Formula  Symmetry  Case  Functional  Remark  Computed bandgap [eV]  experimental value
BN (boron nitride)  #42  +1.5% biaxial strain in the (010) plane  GW (G0W0 from PBE)  -  4.80  unstrained BN (hexagonal, P63/mmc): band gap = 6.4 eV (approximate)
O6PbSnSr2  #123  -  PBEsol  -  0.00  -
InBAsSb  Pmm2  -  PBE+D3  -  0.00  -
Au3CuSn4  C2/m  -1% biaxial strain in the (001) plane  PBE  -  0.00  -
Al2Sb7Sc5  #12  -  r2SCAN  -  0.00  -
TiSnSi2O8  P3  P3 order with 100% unlike pairs  HSE06  -  4.80  -
wurtzite SiGe  P63mc  -  GFN1-xTB (tight binding)  -  0.46  Si0.5Ge0.5 (alloy, amorphous): optical gap = 1.45 eV (film, hydrogenated a-Si,Ge:H, about 50 at.% Ge, glow discharge, Tauc plot)
In2Te5  I4/m  +2.25% uniaxial strain along [001], other dimensions held  PBEsol0  -  1.83  -
SSeZn2  #156  -  HSE06  -  2.75  -
CuAu-ordered InGaP2  P-4m2  +2% biaxial strain in the (001) plane  HSE06@PBE  -  1.34  InGaP2 (phase not stated): band gap = 1.83 eV (p-type)
CaO6PbZr2  #99  -  PBE  -  2.91  -
GeSi10Sn  #8  -2% biaxial strain in the (100) plane  HSE06@PBE  -  0.93  -
Al2As2BiIn2Sb  #25  -3% uniaxial strain along [010]  LDA  -  0.00  -
MgO2Zn  #156  -  HSE06@PBE  -  4.12  MgO2Zn (alloy, P63mc): band gap = 4.5 eV (film)
GaAlSb2  P3m1  -  HSE06@PBE  -  0.85  -
MgTe2Zn  #115  -  WC  -  1.52  -
Cl3SbSr3  #221  -  GW (G0W0 from PBE)  -  2.88  -
Mo2S6W  -  two-dimensional (2D) nanosheet  PBE  -  1.62  -
S2SeZn3  #186  -  HSEsol  -  2.65  -
Ti2N (dititanium nitride)  #166  -  PBE  -  0.00  -
Ta2WGe6  C222  -  LDA  -  0.00  -
PtPdGeSi  Pm  +2.4% uniaxial strain along [100]  r2SCAN  -  0.00  -
InHF2  P4/mmm  -  GW (G0W0 from PBE)  -  3.47  -
Mo3S6Se2Ti  -  two-dimensional (2D) nanosheet, +1% biaxial strain in its plane  HSE06  doubtful: the step to a band edge, which was taken from another method's bands, may not hold here  0.40  -
CoPdSi  #189  -  vdW-DF  -  0.00  -
tetragonal strontium molybdate  -  +3% uniaxial strain along [001], other dimensions held  HSE06@PBE  -  5.55  -
Ta3VO10  Pm  +1.6% biaxial strain in the (001) plane, other dimensions held  PBE  -  1.34  -
CdHgS4Zn2  #156  P3m1 order with 40% unlike pairs  r2SCAN  -  1.18  -
BiSeI  Pnma  +1.6% uniaxial strain along [010]  PBE+D3(BJ)  -  1.41  BiSeI (Pnma): optical gap = 1.29 eV (roughly, at an unstated temperature, by diffuse reflectance, on a single crystal)
Mo3S8W  #44  -1.5% biaxial strain in the (010) plane, other dimensions held  PBE+D3(BJ)  -  0.78  -
HgFeAl4S8  F-43m  -  PBEsol  -  0.00  -
PdPtSi4Ti2  #6  -2.4% biaxial strain in the (100) plane  revPBE  -  0.00  -